First-principles data

We ran PBE+D3(BJ) on the point defect Sc_Ta in trigonal TaNbS3Se [P3m1] (1-in-4 replacement) and found that its unit cell dimension a is 3.359 angstrom, its c lattice constant is 11.78 angstrom, its mean dopant-site bond length (CN = 6) is 2.542 angstrom and its lattice volume change on a per-atom basis is 1.421 %. We ran DFT (PBE) on trigonal Zr2NbN3 [P-3m1] and found that its unit cell dimension a is 3.213 angstrom, its c lattice constant is 7.824 angstrom, its calculated density is 7.536 g/cm³, its average nearest-neighbor distance is 2.258 angstrom and its closest atom–atom distance is 2.241 angstrom. When the point defect Mo_V in orthorhombic NbVO5 [Pnma] (1-in-4 replacement) is calculated with DFT (PBEsol), the unit cell dimension a is 12.00 angstrom, the lattice constant b is 5.576 angstrom, the c lattice constant is 7.017 angstrom, the mean dopant-site bond length (CN = 4) is 1.761 angstrom and the lattice volume change on a per-atom basis is 1.834 %. We ran DFT (PBEsol) on the point defect N_C in a sheet of C (1-in-32 replacement) and found that its unit cell dimension a is 2.455 angstrom, its vertical height h between the lowest and highest atoms is 0.000 angstrom, its mean dopant-site bond length (CN = 3) is 1.404 angstrom and its change in the in-plane area per atom is -0.398 %. In the lab, unstrained Sb2Se2Te (R3m) shows a = 4.112, c = 29.495 Å (diffraction). We ran PBE+D3(BJ) on rhombohedral Sb2Se2Te [R3m] (biaxially strained by +2% in the (0001) plane) and found that its unit cell dimension a is 4.189 angstrom and its c lattice constant is 27.98 angstrom. As measured, FeS2 (Pa-3) has a = 5.42 Å (C2 (pyrite type), diffraction). When pyrite FeS2 is calculated with DFT (PBE), the unit cell dimension a is 5.405 angstrom. We ran DFT (PBEsol) on the point defect Cu_Zn (site 2 of 5) in trigonal HgZn5SeTe5 [P3m1] (1-in-15 replacement) and found that its unit cell dimension a is 4.247 angstrom, its c lattice constant is 21.25 angstrom, its mean dopant-site bond length (CN = 4) is 2.505 angstrom and its lattice volume change on a per-atom basis is -1.151 %. We ran DFT (PBE) on the point defect Rb_Cs in cubic CsKAgGaF6 [F-43m] (1-in-4 replacement) and found that its unit cell dimension a is 8.831 angstrom, its mean dopant-site bond length (CN = 12) is 3.089 angstrom and its lattice volume change on a per-atom basis is -0.792 %. When the point defect O_C in rhombohedral Ti2CN [R-3m] (1-in-7 replacement) is calculated with DFT (PBEsol), the unit cell dimension a is 3.003 angstrom, the c lattice constant is 14.72 angstrom, the mean dopant-site bond length (CN = 6) is 2.190 angstrom and the lattice volume change on a per-atom basis is -0.179 %. We ran DFT (PBEsol) on the point defect Pd_Co (site 1 of 2) in hexagonal LiCo2 [P6_3/mmc] (1-in-24 replacement) and found that its unit cell dimension a is 4.661 angstrom, its c lattice constant is 7.684 angstrom, its mean dopant-site bond length (CN = 6) is 2.462 angstrom and its lattice volume change on a per-atom basis is 1.449 %. When the point defect N_O (site 2 of 4) in orthorhombic BaSrTi2O6 [Amm2] (with 8.33% nitrogen) is calculated with DFT (PBE), the unit cell dimension a is 3.919 angstrom, the lattice constant b is 7.920 angstrom, the c lattice constant is 8.565 angstrom, the mean dopant-site bond length (CN = 2) is 1.996 angstrom and the lattice volume change on a per-atom basis is 2.963 %. We ran DFT (PBEsol) on the point defect Ta_Hf in tetragonal ZrHfO4 [P-4m2] (1-in-4 replacement) and found that its unit cell dimension a is 3.577 angstrom, its c lattice constant is 5.110 angstrom, its mean dopant-site bond length (CN = 4) is 1.978 angstrom and its lattice volume change on a per-atom basis is -0.433 %. When trigonal Zr3S2Se4 [P-3m1] is calculated with r2SCAN+D3(BJ), the unit cell dimension a is 3.747 angstrom and the c lattice constant is 18.18 angstrom. We ran DFT (PBE) on triclinic SiGe [P1] and found that its unit cell dimension a is 3.969 angstrom, its lattice constant b is 6.878 angstrom and its c lattice constant is 10.48 angstrom. When 2H-CuInO2 is calculated with DFT-LDA, the unit cell dimension a is 3.277 angstrom, the c lattice constant is 11.43 angstrom, the calculated density is 6.574 g/cm³, the average nearest-neighbor distance is 1.894 angstrom and the closest atom–atom distance is 1.804 angstrom. We ran DFT (PBEsol) on the point defect Cu_Pt in trigonal PtPd2 [P-3m1] (1-in-9 replacement) and found that its unit cell dimension a is 2.740 angstrom, its c lattice constant is 6.711 angstrom, its mean dopant-site bond length (CN = 12) is 2.716 angstrom and its lattice volume change on a per-atom basis is -0.773 %. We ran r2SCAN+D3(BJ) on NbMoSe3Te [P3m1] and found that its unit cell dimension a is 3.429 angstrom and its c lattice constant is 13.23 angstrom. We ran DFT (PBEsol) on CsRbNaScF6 [F-43m] and found that its unit cell dimension a is 8.695 angstrom. When monoclinic Hf2TiVO8 [P2/m] is calculated with DFT (PBEsol), the unit cell dimension a is 4.675 angstrom, the lattice constant b is 3.086 angstrom and the c lattice constant is 9.351 angstrom. Experiment gives MoTe2 (P63/mmc) a = 3.517 Å (trigonal prismatic coordination) and a density of 7780 kg/m³. When 2H-MoTe2 is calculated with rev-vdW-DF2, the unit cell dimension a is 3.534 angstrom, the c lattice constant is 14.06 angstrom, the calculated density is 7.667 g/cm³, the average nearest-neighbor distance is 2.731 angstrom and the average layer spacing d_avg is 7.032 angstrom. When Cd2AsCl [P3m1] is calculated with DFT (PBEsol), the unit cell dimension a is 4.434 angstrom, the c lattice constant is 6.737 angstrom, the calculated density is 4.854 g/cm³, the average nearest-neighbor distance is 2.605 angstrom and the closest atom–atom distance is 2.541 angstrom. When rhombohedral In4PAs2Sb [R3m] is calculated with DFT (PBE), the unit cell dimension a is 4.411 angstrom and the c lattice constant is 43.32 angstrom. We ran DFT (PBEsol) on rhombohedral ScZnInO4 [R3m] and found that its unit cell dimension a is 3.401 angstrom and its c lattice constant is 26.42 angstrom. We ran DFT (PBEsol) on MgAl [P2/m] and found that its unit cell dimension a is 5.116 angstrom, its lattice constant b is 2.979 angstrom, its c lattice constant is 7.687 angstrom, its calculated density is 2.209 g/cm³, its average nearest-neighbor distance is 2.897 angstrom and its angle between the a and c axes of the conventional cell is 99.22 °.